Fe2AlSi in Fm-3m / DFT-HSE06 / volume: 10.5 Å^3/atom
base-centered orthorhombic (BCO) NiTi, -1.5% (001) biaxial strain / HSEsol / volume: 12.9 Å^3/atom; vs experimental value: unstrained NiTi (P21/m): volume = 13.73 Å³/atom (diffraction)
ordered LiIn0.5Ga0.5O2 in I-4, under an applied pressure of 3 GPa / DFT-HSE06 / volume: 11.4 Å^3/atom
ZnHfO3 in Amm2 / DFT-HSE06 / volume: 17.1 Å^3/atom
Mn2FeCo in Pmm2, under an applied pressure of 4 GPa / r²SCAN+rVV10 / volume: 9.9 Å^3/atom
ordered In0.25Ga0.5Al0.25Sb in I-4 / DFT-r2SCAN / volume: 30.5 Å^3/atom
TaW4Mo in Pm / DFT-PBEsol (remark: doubtful: it relaxed to a cell whose proportions differ from the given one's by over 8%) / volume: 15.9 Å^3/atom
cubic SrCl2 / DFT-PBEsol / volume: 27.5 Å^3/atom; vs experimental value: volume = 28.30 Å³/atom (diffraction)
ScNi4Cd in F-43m / DFT-r2SCAN / volume: 13.2 Å^3/atom
Rb2TlI3 in Immm, -1.5% (001) biaxial strain / DFT (LDA) / volume: 41.9 Å^3/atom
ordered Ta0.75Nb0.25As0.25P0.75 in Cm / HSE03 / volume: 16.0 Å^3/atom
Y2CuAgSn in Amm2 / DFT-HSE06 / volume: 22.7 Å^3/atom
Mg2PtAg in Fm-3m / DFT-r2SCAN / volume: 16.5 Å^3/atom
PtAl4Ga in P4/mmm / HSE12s / volume: 17.7 Å^3/atom
CsCuTe in P63/mmc / DFT-PBEsol / volume: 32.3 Å^3/atom
ordered MgSe0.5Te0.5 in I-42d / DFT-PBEsol / volume: 29.5 Å^3/atom
YP5 in P21/m, -1.6% axial strain in the [010] direction / r²SCAN+D3(BJ)-ATM / volume: 20.0 Å^3/atom
Ti5TaSb2 in P-4m2 / DFT-HSE06 / volume: 17.6 Å^3/atom
InZr2Ti in P4/mmm / OFR2 / volume: 20.9 Å^3/atom
hexagonal ZnTe in P63mc, +1.5% axial strain in the [11-20] direction / DFT-PBEsol / volume: 28.1 Å^3/atom; vs experimental value: unstrained ZnTe (P63mc): volume = 27.59 Å³/atom (diffraction)
CsI3 in R-3m / TM / volume: 44.9 Å^3/atom; vs experimental value: CsI3 (Pnma): volume = 47.45 Å³/atom (diffraction)
CrS2 in Pa-3 / DFT-r2SCAN / volume: 16.0 Å^3/atom
Rb2K2BeAs2 in R-3m / DFT-PBEsol / volume: 35.6 Å^3/atom
Cs2TlGaSe6 in Cm / DFT (LDA) / volume: 30.9 Å^3/atom